DFT results

r2SCAN+rVV10 run on GaGeHf (space group Cmcm) finished: average volume per atom = 17.5 A^3/atom
r2SCAN+rVV10 run on FeIn24As7Te24 (space group Cm) finished: average volume per atom = 33.4 A^3/atom
r2SCAN+rVV10 run on Ag18Bi5PdSe18 (space group P1) finished: average volume per atom = 23.2 A^3/atom
DFT (r2SCAN) run on Ge3TaTi4 (space group I4/mcm) finished: average volume per atom = 16.1 A^3/atom
r2SCAN+D4 run on 2H-tungsten(IV) selenide (space group P6_3/mmc) finished: average volume per atom = 20.8 A^3/atom [expt.: volume 20.26 Å³/atom (diffraction)]
DFT (r2SCAN) run on BaO3Zn2 (space group Cmc2_1) finished: average volume per atom = 14.9 A^3/atom
DFT (r2SCAN) run on Bi3Cd5O12 (space group R-3) finished: average volume per atom = 14.6 A^3/atom
DFT (r2SCAN) run on cubic hafnium dioxide (space group Fm-3m) finished: average volume per atom = 10.7 A^3/atom [expt.: volume 11.15 Å³/atom (diffraction)]
r2SCAN+rVV10 run on Bi2La5Sb2 (space group Cmce) finished: average volume per atom = 33.8 A^3/atom
r2SCAN+rVV10 run on AlInNa2S4 (space group I-4) finished: average volume per atom = 23.8 A^3/atom
DFT (r2SCAN) run on MnGa2F6 (space group Pnma) finished: average volume per atom = 14.5 A^3/atom
DFT (r2SCAN) run on FeS4V2 (space group C2/m) finished: average volume per atom = 16.6 A^3/atom
DFT (r2SCAN) run on AgAlGeSe4 (space group I-4) finished: average volume per atom = 25.4 A^3/atom
DFT (r2SCAN) run on Al8Ca3O16Rh (space group Cm) finished: average volume per atom = 10.2 A^3/atom
DFT (r2SCAN) run on HSc16 (space group P3m1), treated as non-magnetic finished: average volume per atom = 23.6 A^3/atom
DFT (r2SCAN) run on AgHf2Re (space group Fm-3m) finished: average volume per atom = 18.3 A^3/atom
hybrid DFT (HSE06) run on InO6SbZn2 (space group R3) finished: average volume per atom = 11.3 A^3/atom
r2SCAN+rVV10 run on Se4TaTi (space group P2/m) finished: average volume per atom = 22.1 A^3/atom
DFT (r2SCAN) run on NaO3PbRb (space group C2/c) finished: average volume per atom = 17.2 A^3/atom
hybrid DFT (HSE06) run on Ag4AlIr3O32S8 (space group C2/m) finished: average volume per atom = 13.1 A^3/atom
DFT (r2SCAN) run on BiNd3O6 (space group Ia-3) finished: average volume per atom = 17.2 A^3/atom
r2SCAN+rVV10 run on InSbS3 (space group Pnma) finished: average volume per atom = 23.7 A^3/atom
DFT (r2SCAN) run on LiSc4Pt3 (space group I4/mmm) finished: average volume per atom = 17.8 A^3/atom
DFT (r2SCAN) run on O5SiZn2 (space group Imm2) finished: average volume per atom = 13.6 A^3/atom